Computed values

nickel tungsten oxide [P2/c] by r²SCAN+rVV10 (remark: without LO-TO splitting) -> ω_max(Γ) 878 1/cm [experiment: highest zone-centre phonon 892 cm⁻¹ (monoclinic wolframite, single crystal, 300 K, polarized Raman scattering)]
caesium silver bismuth chloride double perovskite [Fm-3m] by r²SCAN+rVV10 -> shear modulus (isotropic average) 11.8 GPa, aggregate Young's modulus 31.5 GPa, Poisson's ratio (polycrystalline average) 0.333, elastic tensor component C11 54.1 GPa, elastic tensor component C12 20.2 GPa, elastic tensor component C13 20.2 GPa [experiment: C11 42.8 GPa (single crystal, 293 K, Brillouin light scattering), C12 21.2 GPa (single crystal, 293 K, Brillouin light scattering)]
Cd4As2I3 [Pa-3], on the r2SCAN+rVV10 structure by G0W0@HSE06 -> calculated band gap 2.50 eV
rutile zinc(II) fluoride by optB86b-vdW (remark: without LO-TO splitting) -> ω_max(Γ) 502 1/cm [experiment: highest zone-centre phonon 522 cm⁻¹ (rutile, single crystal, B2g mode)]
K2FeGe3Se8 [P21] by GGA-PBEsol (remark: in its own antiferromagnetic order) -> magnetization M 0.00 μB/atom
rock salt samarium(II) sulfide [Fm-3m], 4f electrons in the valence by LDA -> magnetization M 2.92 μB/atom
ε-FeSi [P213], on the r2SCAN structure by RPA -> cohesive energy per atom 4.63 eV per atom
cadmium iron oxide spinel ferrite, on the r2SCAN+U structure by HISS -> calculated band gap 4.37 eV [experiment: band gap 2.3 eV (n-type electrode)]
ThOS [P4/nmm] by r²SCAN+D4 -> enthalpy of formation -3.41 eV per atom
HfAu [P4/nmm] by vdW-DF2 -> length of lattice vector a 3.597 angstrom, length of lattice vector c 6.556 angstrom [experiment: a = 3.46 Å (TiCu type (B11))]
alpha-beryllium dichloride [Ibam] by HSE06+D3 -> calculated lowest direct bandgap 8.11 eV
scheelite-type barium tungsten oxide [I41/a] by GGA-PBE -> atomic volume 17.4 Å3/atom
bismuth oxyselenide [I4/mmm], on the r2SCAN structure by r²SCANh -> calculated band gap 1.28 eV
BaTe4O9 [C2/c] by revPBE+D3 -> high-frequency relative permittivity 4.60
CeMoO4Cl [Pc] by PBE+U -> atomic volume 16.2 Å3/atom [experiment: volume 15.71 Å³/atom (297 K, diffraction)]
russellite bismuth tungsten oxide, on the r2SCAN structure by evGW0 -> calculated band gap 3.92 eV
rock-salt YN [Fm-3m], on the r2SCAN structure by G0W0@HSE06 -> calculated lowest direct bandgap 1.89 eV [experiment: smallest direct gap 1.45 eV (powder, optical absorption edge)]
cubic double perovskite barium magnesium tungstate by PBE0 -> top Γ-point phonon frequency ν_max with the long-range dipole-dipole (LO-TO) correction 833 1/cm
α-pentatantalum trisilicide by r²SCAN -> length of lattice vector a 6.523 angstrom, length of lattice vector c 11.856 angstrom [experiment: a = 6.516 Å (T2, tetragonal)]
α-NbO2 [I41/a] by r²SCAN -> high-frequency relative permittivity 9.73 [experiment: electronic permittivity 7.4 (low-temperature tetragonal, along c, 298 K, IR reflectance oscillator fit)]
aluminium tungstate [Pbcn] by r²SCAN -> atomic volume 15.4 Å3/atom
2H-tungsten(IV) selenide [P63/mmc] by vdW-DF-cx (remark: without LO-TO splitting) -> ω_max(Γ) 304 1/cm [experiment: highest zone-centre phonon 310 cm⁻¹ (resonant Raman scattering)]
CsYHgSe3 [Cmcm] by r²SCAN+rVV10 -> length of lattice vector a 4.237 angstrom, unit-cell parameter b 15.836 angstrom, length of lattice vector c 11.044 angstrom [experiment: a = 4.223, b = 15.839, c = 10.997 Å (153 K, diffraction, on the paper's own axes)]
sodium β-alumina [P63/mmc] by PBE0 -> calculated band gap 7.23 eV [experiment: band gap 6.0 eV (β-alumina)]
triiron phosphide [I-4] by HSE -> spin magnetic moment μS on the iron atom 3.16 μ_B [experiment: ordered moment 1.83 μB (for Fe, neutron diffraction)]
Sm4GaSbS9 [Aea2] by r²SCAN0 -> length of lattice vector a 13.658 angstrom, unit-cell parameter b 14.061 angstrom, length of lattice vector c 14.302 angstrom [experiment: a = 13.64, b = 13.983, c = 14.166 Å (293 K, diffraction, on the paper's own axes)]
SnGeS3 [P21/c], on the r2SCAN+rVV10 structure by DD-r²SCANH with spin-orbit coupling -> calculated band gap 2.40 eV [experiment: band gap 2.23 eV]
Ca5(BO3)3F [Cm] by PBE0 -> calculated lowest direct bandgap 6.73 eV
Ir3Ge7-type trimolybdenum heptaantimonide by HSEsol -> enthalpy of formation -0.08 eV per atom
Mn5Si3-type Zr5Si3 [P63/mcm] by HSE -> enthalpy of formation -0.92 eV per atom [experiment: formation enthalpy -0.7464 eV/atom (hexagonal)]
dipotassium peroxide [Cmce] by PBE0 -> calculated lowest direct bandgap 4.86 eV
rock salt potassium iodide by r²SCAN+D4 -> Γ-point TO mode frequency 105 1/cm [experiment: zone-centre TO phonon 101 cm⁻¹ (rock-salt, single crystal, from assignment of second-order Raman spectra)]